Simulation summary

| formula | space group | case | method | remark | result | lab value |
|---|---|---|---|---|---|---|
| Pb4Se3Te | C2/m | (100) surface, 21.4 Å film | GGA-PBEsol | - | surface energy per unit area 0.50 J/m^2 | - |
| Ti$_{4}$Al$_{2}$CN (10$\bar{1}$0) | P$\bar{3}$m1 | 10.5 Å film | GGA-PBEsol | doubtful: it includes the strain energy of another functional's geometry | surface energy per unit area 2.95 J/m^2 | - |
| low cristobalite (silicon dioxide) | - | (001) surface plane, 7.1 Å film | HSE06@PBE | - | theoretical minimum direct band gap 5.444 eV | bulk SiO2 (P42/mnm): optical gap = 8.75 eV (single crystal, 290 K, optical absorption threshold) |
| β-silicon carbide | - | - | GGA-PBEsol | - | theoretical widest band gap in the vicinity of the Fermi level 1.243 eV; theoretical HOMO-LUMO gap 1.243 eV | band gap = 2.2 eV (β (cubic, diamond-type)) |
| NbSi2 | P3112 | Mo substituting for Nb, 1 in 9 | r²SCAN | - | ΔE$_{sub}$ 0.39 eV | - |
| NiAs-type vanadium phosphide (10$\bar{1}$0) | - | 5.3 Å film | GGA-PBEsol | - | surface energy per unit area 1.87 J/m^2 | - |
| CrFeB4 | P-6m2 | neutral B vacancy (site 1 of 2), 24-atom cell | DFT-LDA | - | mean density of states in a window of roughly ±0.4 eV centred on E$_{F}$ 0.522 states/eV per atom; spin polarization near E$_{F}$ -2.93 %; maximum atom-resolved spin moment 0.688 Bohr magnetons | - |
| Ni-Au-Cu-In compound NiAuCu$_{2}$In$_{2}$ | P3m1 | - | MACE-MPA-0 (machine-learned potential) | - | K$_{0}$ 111 GPa | - |
| NaCl-type thallium(I) bromide (001) | - | 13.5 Å film | PBE+rVV10L | - | ionization potential (IP) 5.45 eV | - |
| tantalum tungsten sulfide TaWS$_{4}$ | - | La substitutional on Ta (La$_\text{Ta}$) in a sheet, 1 in 6 | GGA-PBE | - | mean density of states in a window of roughly ±0.4 eV centred on E$_{F}$ 0.356 states/eV per atom | - |
| CoNi3 | I4/mmm | - | GGA-PBEsol | - | unit-cell parameter a 3.452 Å; cell length c 6.959 Å | - |
| gallium aluminum indium phosphide GaAlInP$_{3}$ | P3m1 | Zn substitutional on Al (Zn$_\text{Al}$), 1 in 4 | PBE+D4 | doubtful: it includes the strain energy of another functional's geometry | ΔE$_{sub}$ 1.26 eV | - |
| GeBi$_{2}$Se$_{2}$Te$_{2}$ | R$\bar{3}$m | - | PET-OMat-S (machine-learned potential) | - | elastic modulus C$_{44}$ 23.56 GPa | - |
| CdZnSiO$_{4}$ | I2$_{1}$2$_{1}$2$_{1}$ | - | MACE-MPA-0+D3(BJ) (machine-learned potential) | - | G$_{VRH}$ 25.60 GPa; aggregate Young's modulus Y (VRH) 70.95 GPa; VRH Poisson's ratio 0.386; v$_{L}$ (polycrystal) 5.239 km s⁻¹; polycrystalline transverse sound velocity 2.259 km s⁻¹; elastic-constant Debye temperature T$_{D}$ 325.2 K | - |
| AIS (11$\bar{2}$0) | R$\bar{3}$m | 7.6 Å film | HSE06@PBE | - | ionization potential (IP) 7.19 eV | - |
| yttrium platinum tin germanide Y$_{4}$Pt$_{4}$Sn$_{3}$Ge | P$\bar{4}$3m | - | MACE-MPA-0 (machine-learned potential) | - | E$_{f}$ -1.00 eV atom⁻¹ | - |
| scandium bismuth iron oxide Sc$_{2}$BiFeO$_{6}$ | R3 | neutral Bi on the Sc site (Bi$_\text{Sc}$) (site 1 of 2), 40-atom cell, from the pure elements | GGA-PBE | - | defect formation enthalpy ΔH$_{f}$ 6.53 eV | - |
| In$_{4}$AlGa$_{3}$S$_{4}$Se$_{4}$ | Pm | - | PBE+D3(BJ) | - | cell volume per atom 25.3 Å³/atom | - |
| Ga3As2Sb | C2 | (100) surface, 12.4 Å film | PW91 | - | E$_{vac}$ − E$_{CBM}$ 3.89 eV | - |
| ordered TaAs$_{0.5}$P$_{0.5}$ | Imm2 | neutral P on the As site (P$_\text{As}$), 36-atom cell | GGA-PBE | - | mean density of states in a window of roughly ±0.4 eV centred on E$_{F}$ 0.190 states/eV per atom | - |
| Nb2CN | P3m1 | neutral C vacancy, 36-atom cell, from the pure elements | PET-OMAD-S (machine-learned potential) | - | defect formation enthalpy ΔH$_{f}$ 0.28 eV | - |
| niobium molybdenum nitride NbMoN$_{2}$ | P3m1 | - | GGA-PBE | without LO-TO splitting | highest phonon wavenumber at q = 0 (without LO–TO splitting) 597 cm⁻¹ | - |
| TaMoS3Te | P3m1 | neutral S vacancy (site 1 of 3), 24-atom cell, from the pure elements | PBE+D3(BJ) | - | defect formation enthalpy ΔH$_{f}$ 3.54 eV | - |
| niobium molybdenum nitride Nb$_{3}$MoN$_{4}$ | Pmm2 | - | MACE-MPA-0 (machine-learned potential) | - | G$_{VRH}$ 163.2 GPa; aggregate Young's modulus Y (VRH) 431.2 GPa; VRH Poisson's ratio 0.321 | - |